Compound & Space group & Method & Volume [Å³/atom] & experiment \\
\hline
Bi (bismuth) & Fm$\bar{3}$m & DFT (r2SCAN) & 31.3 & Bi (R-3m): volume = 34.99 Å³/atom (4 K, diffraction) \\